Calculated properties

- zinc telluride(110), 8.5 Å film: HSE calculated E_g^dir 2.899 eV [expt.: bulk ZnTe (F-43m): band gap = 2.39 eV (2 K)]
- cubic magnesium germanide: PBEsol+D3(BJ) calculated E_g^dir 1.311 eV [expt.: smallest direct gap = 1.64 eV (antifluorite, E0 transition at k = 0, tentative assignment, electroreflectance)]
- sodium aurate in C2/m: PBE+D4 calculated E_g^dir 1.396 eV
- cesium hexafluorobromate(11-20) in R-3, 4.0 Å film: GGA-PBEsol calculated E_g^dir 3.702 eV
- boron nitride in P-6m2, 2D sheet, 2 layers: PW91 calculated E_g^dir 4.517 eV [expt.: BN (hexagonal (layered), P63/mmc): smallest direct gap = 6.42 eV (film, 300 K, photocurrent excitation spectroscopy)]
- ordered W0.5Mo0.5Se2 in Pmmn: LDA calculated E_g^dir 1.032 eV [expt.: W0.5Mo0.5Se2 (alloy, P63/mmc): smallest direct gap = 1.6 eV (80 K, reflectance)]
- HfZrS2Se2 in Cm, sheet, 1 layer: r²SCAN calculated E_g^dir 0.950 eV
- ordered Sn0.5Ge0.5S0.5Se0.5 in P2_1/m, 2D sheet, 1 layer: PBE0@PBE calculated E_g^dir 2.266 eV
- Ba2CaB2O6(100) in C2/m, 4.2 Å film: HSE06@PBE calculated E_g^dir 3.709 eV
- β-GaS in P63/mmc, sheet, 4 layers: HSE06@PBE calculated E_g^dir 2.753 eV [expt.: bulk GaS (P63/mmc): smallest direct gap = 2.92 eV (modulated reflectance at room temperature)]
- rock-salt lead telluride(001) in Fm-3m, 6.6 Å film: RPBE calculated E_g^dir 1.329 eV [expt.: bulk PbTe (rocksalt, Fm-3m): smallest direct gap = 0.32 eV (300 K, direct)]
- WMoSeTe3 in Pm, sheet, 1 layer: LDA calculated E_g^dir 1.125 eV